| crystal | space group | case | theory | volume [Å^3/atom] | experimental value |
|---|---|---|---|---|---|
| AlCuH4 | Cmmm | - | DFT (LDA) | 7.8 | - |
| PbMgSSe | P-6m2 | - | rev-vdW-DF2 | 32.7 | - |
| Ga6SbBi5 | Cm | - | PET-MAD-S 1.6 (machine-learned potential) | 31.6 | - |
| Pt2NiCd | C2/m | - | PET-OMat-S (machine-learned potential) | 15.4 | - |
| Mg2CaHgO4 | R3m | at 15 GPa | PET-OMat-S+D3(BJ) (machine-learned potential) | 10.7 | - |
| Al2Ga3In3As8 | P3m1 | (0001) in-plane biaxial strain of +2.4% | DFT-PBE | 26.9 | - |
| Fe3PdNi2 | C2/m | +1% biaxial strain in the (001) plane | PET-OMat-S (machine-learned potential) | 12.3 | - |
| InGaP2 | P3m1 | +0.8% uniaxial strain along [0001] | GFN1-xTB (tight binding) | 24.2 | - |
| Zr2ScNaO6 | P4/mmm | - | MACE-MPA-0 (machine-learned potential) | 13.8 | - |
| Al2LuScO6 | P21/c | - | DFT-PBEsol | 10.9 | - |
| AlLuO3 | P63/mmc | (10-10) in-plane biaxial strain of -1.5% | PET-OMAD-S (machine-learned potential) | 11.1 | - |
| Al4P2AsSb | P-42m | [110] axis strained uniaxially by -3.6% | MACE-MPA-0 (machine-learned potential) | 22.9 | - |
| AlSb | F-43m | -4.5% biaxial strain in the (001) plane | DFT (LDA) | 27.4 | unstrained AlSb (F-43m): volume 28.86 Å³/atom (diffraction) |
| MgO | P4/nmm | - | PBE+D3(BJ) | 14.9 | MgO (Fm-3m): volume 9.28 Å³/atom (77 K, diffraction) |
| GaInTe2 | P-6m2 | - | PBE+D3(BJ) | 32.6 | - |
| NbTa3Si4 | Pmmm | at 10 GPa | PET-OMAD-S (machine-learned potential) | 14.6 | - |